Calculated properties

Formula  Space group  Case  Functional  Remark  Electron affinity [eV]  experiment
ZnCdSe<sub>2</sub> (11-20) surface  P3m1, trigonal  film 8.3 angstroms in thickness  r²SCAN  -  3.90  -
Zn<sub>2</sub>MgO<sub>3</sub> (010) surface  Imm2, orthorhombic  film 9.7 angstroms in thickness  GGA-PBE  -  4.34  -
MgHgZnS3  P3m1  (11-20) surface, 7.9 Å film  RPBE+U  -  3.95  -
W<sub>2</sub>S<sub>3</sub>Se  Cm, monoclinic  2D sheet, number of layers: 2  DFT-LDA  doubtful  3.82  -
antifluorite Li<sub>2</sub>S (111) surface  -  film 6.6 angstroms in thickness  HSE03  -  1.15  -
ReAg2Cl6  R-3  sheet, 1 layer  DFT-LDA  -  5.97  -
diamond-cubic Ge  Fd-3m  (001) surface, 5.8 Å film, hydrogen-capped  HSE  -  2.90  -
PdPtS<sub>4</sub>  P2/m, monoclinic  2D sheet, 1L  DFT-LDA  -  5.41  -
tetragonal MgF<sub>2</sub> (100) surface  -  film 9.3 angstroms in thickness  GGA-PBEsol  -  3.06  -
wurtzite SiGe (10-10) surface  -  H-capped slab of thickness 13.6 Å  GGA-PBE  -  3.63  -
Sb<sub>4</sub>Te<sub>5</sub>S  -  2D sheet  GGA-PBE  -  4.22  -
GaP (110) surface  -  film 7.7 angstroms in thickness  r²SCAN  -  4.15  electron affinity = 3.74 eV ((110) face, photoemission ionisation energy less the band gap)
HfY<sub>2</sub>GeO<sub>7</sub> (010) surface  Cm, monoclinic  film 9.3 angstroms in thickness  TPSS  -  1.77  -
HfOS (001) surface  P2<sub>1</sub>3, cubic  film 8.4 angstroms in thickness  HSE06@PBE  -  2.46  -
AlInPAs (11-20) surface  P3m1, trigonal  film 4.1 angstroms in thickness  GGA-PBE  -  3.66  -
InGaAlAs3  -  (010) film, about 10 Å thick ({100} on the underlying tetragonal axes), with Sb for the outermost As  r²SCAN  -  4.11  -
InScN<sub>2</sub>  -  thin (110)-oriented layer, approx. thickness: 9 Å, orientation: {100} (parent cubic basis), substitution: Y for outermost Sc  r²SCAN  -  3.06  -
β-HgCu<sub>2</sub>I<sub>4</sub> (101) surface  -  film 10.8 angstroms in thickness  DFT-LDA  -  3.91  -
SnSi<sub>5</sub> (11-20) surface  P3m1, trigonal  H-capped slab of thickness 7.9 Å  DFT-LDA  -  3.71  -
2H-WSSe  P6<sub>3</sub>mc, hexagonal  2D sheet, 1L  r²SCAN  doubtful  3.44  -
hexagonal Rb<sub>3</sub>As (0001) surface  -  film 5.4 angstroms in thickness  WC  -  0.60  -
orthorhombic BaI<sub>2</sub> (001) surface  Pnma, orthorhombic  film 10.8 angstroms in thickness  rSCAN  -  2.49  -
zinc-blende CuCl  F-43m  (110) surface, 7.7 Å film  GGA-PBE  -  3.56  -
InBP<sub>2</sub> (11-20) surface  R3m, rhombohedral  film 5.4 angstroms in thickness  GGA-PBE  -  3.93  -
zinc-blende AlP (110) surface  F-43m, cubic  film 5.8 angstroms in thickness  HSE  -  5.03  -
WSTe  -  sheet  r²SCAN  doubtful  4.57  -
InSc<sub>4</sub>N<sub>5</sub> (010) surface  Immm, orthorhombic  film 4.6 angstroms in thickness  rVV10  -  3.02  -
GaLiSSe (100) surface  Pmn2<sub>1</sub>, orthorhombic  film 5.8 angstroms in thickness  GGA-PBE  -  3.74  -
ScAlN2  C2/m  (010) surface, 6.0 Å film  GGA-PBEsol  -  2.66  -
B2NP  P3m1  (11-20) surface, 7.2 Å film  HSE  -  3.45  -
HgCd<sub>2</sub>S<sub>2</sub>Te (11-20) surface  P3m1, trigonal  film 4.3 angstroms in thickness  r²SCAN  -  3.80  -
GaInNAs (11-20) surface  R3m, rhombohedral  film 5.7 angstroms in thickness  r²SCAN  -  4.66  -